Task: estimate the DFT (PBE) result for zirconium palladium silicide (ZrPdSi) [Pnma].
Answer: ρ 7.53 g/cm^3, energy above the convex hull of competing phases -151 meV atom⁻¹, cohesive energy (E_coh) 5.84 eV per atom and density of states at the Fermi level 0.09 per eV per atom

Task: estimate the r2SCAN+D4 result for P2IBrCl6 [Cm].
Answer: E_f -0.63 eV per atom

Task: estimate the hybrid DFT (HSE06) result for NbBO4 [I41/amd].
Answer: theoretical minimum direct energy gap 4.33 eV, ρ 5.29 g/cm^3 and energy above the convex hull of competing phases -33 meV atom⁻¹
In the lab, it shows a density of 5.27 g/cm³ (zircon type, X-ray density).

Q: What does optB86b-vdW give for PdSe2Br6 [P-1]?
A: The E_f is -0.19 eV per atom.

Q: What does hybrid DFT (HSE06) give for Sr2As2O2Se3 [C2/c]?
A: The theoretical minimum direct energy gap is 2.28 eV.

Task: estimate the r2SCAN+D4 result for CS2 [Cmce].
Answer: magnetic moment per atom 0.00 μB per atom

Q: What does r2SCAN+U give for chromium fluoride (CrF2) [P-1]?
A: The largest local moment is 2.92 Bohr magnetons, the saturation magnetization is 0.00 T and the energy of the lowest non-ferromagnetic order relative to the ferromagnetic state is -132 meV per magnetic atom.
In the lab, CrF2 (P21/c) shows an ordered moment of 3.96 μB (for Cr, 4.2 K).

Task: estimate the r2SCAN+U result for LiSbSiO4 [P21].
Answer: magnetic moment per atom 0.00 μB per atom

Task: estimate the r2SCAN+rVV10 result for bismuth indium telluride (BiIn2Te2) [P-3m1].
Answer: volume per atom 36.5 A^3/atom

Q: What does r2SCAN+rVV10 give for AlB3O6 [C2/c]?
A: The shear elastic modulus is 55 GPa and the E is 134 GPa.

Task: estimate the r2SCAN+U result for manganese bromide (Mn5Br8) [C2/m].
Answer: volume per atom 28.9 A^3/atom

Q: What does rev-vdW-DF2 give for KBiO2 [Pm]?
A: The volume per atom is 19.0 A^3/atom.
Experimentally, KBiO2 (C2/c) has a volume of 18.92 Å³/atom (diffraction).

Q: What does DFT (r2SCAN) give for Pd3Al [Pm-3m]?
A: The ρ is 9.91 g/cm^3, the cohesive energy (E_coh) is 4.57 eV per atom and the density of states at the Fermi level is 0.74 per eV per atom.

Q: What does r2SCAN with spin-orbit coupling give for thallium hafnium fluoride (Tl2HfF6) [P-3m1]?
A: The r²SCAN spin-splitting energy ΔE at the VBM is 0.000 meV, the r2SCAN Rashba coefficient α_R at the valence band maximum is 0.00 eV Å, the r2SCAN spin splitting at the conduction band minimum is 0.000 meV, the α_R (CBM, r2SCAN) is 0.00 eV Å and the r2SCAN VBM valley splitting is 0.000 meV.

Q: What does DFT (r2SCAN) give for hafnium technetium phosphide (HfTcP) [P-62m]?
A: The shear elastic modulus is 122 GPa and the E is 311 GPa.

Q: What does r2SCAN+U give for LiFeAs2O7 [C2]?
A: The theoretical E_gap is 3.12 eV.

Q: What does an optimally tuned hybrid with spin-orbit coupling give for Al2SbAsO6 [R3]?
A: The theoretical E_gap is 5.40 eV.

Task: estimate the r2SCAN+U result for nickel iron titanium oxide (NiFe2TiO6) [R3].
Answer: magnetic moment per atom 0.80 μB per atom

Q: What does PBEsol, harmonic give for rubidium copper zirconium sulfide (Rb2Cu2ZrS4) [P42/mcm] (element: Cu)?
A: The lowest Γ-point optical phonon frequency (PBEsol, negative if imaginary) is 37 1/cm, the PBEsol wavenumber of the highest mode at q = 0 with no LO-TO correction is 404 1/cm, the PBEsol-calculated frequency of the lowest-lying cell-doubling phonon (negative for an unstable mode) is 22 1/cm, the PBEsol minimum phonon frequency ω_min (negative if imaginary, otherwise set to 0) is 0 1/cm, the maximum phonon frequency (PBEsol) is 416 1/cm and the average phonon frequency (PBEsol) is 167 1/cm.

Q: What does DFT (r2SCAN) give for zirconium iridium boride (ZrIr3B) [Pm-3m]?
A: The ρ is 15.78 g/cm^3, the energy above the convex hull of competing phases is 193 meV atom⁻¹, the cohesive energy (E_coh) is 7.27 eV per atom and the density of states at the Fermi level is 0.07 per eV per atom.

Q: What does r2SCAN+U+rVV10 give for CsCrBrCl2 [P4/mbm]?
A: The E_f is -1.67 eV per atom.

Q: What does DFT (PBEsol) give for CdSb2O6 [P63/mcm]?
A: The theoretical minimum direct energy gap is 1.69 eV.

Q: What does r2SCAN+rVV10 give for thallium aluminum chromium fluoride (TlAlCrF7) [P-1]?
A: The volume per atom is 12.7 A^3/atom.

Task: estimate the DFT (r2SCAN) result for lutetium ruthenium silicide (LuRu3Si2) [P6/mmm] (no spin).
Answer: theoretical E_gap 0.00 eV